Calculated properties

According to MACE-MPA-0 (machine-learned potential), tetragonal Cd$_5$Se$_4$Te in I4/mmm has a volume of 24.8 A^3/atom.

At the r2SCAN level, tetragonal BePb$_4$S$_3$Se$_2$ in I4/mmm shows a volume of 26.8 A^3/atom.

At the SevenNet-0 (machine-learned potential) level, tetragonal intermetallic Ba$_3$NdZn$_4$ in P4/mmm shows a volume of 31.9 A^3/atom.

According to PBEsol, monoclinic WO$_3$ (tungsten trioxide) in P2$_1$/c has a volume of 13.5 A^3/atom. In experiments on WO3 (P4/nmm), the volume is 13.83 Å³/atom (diffraction).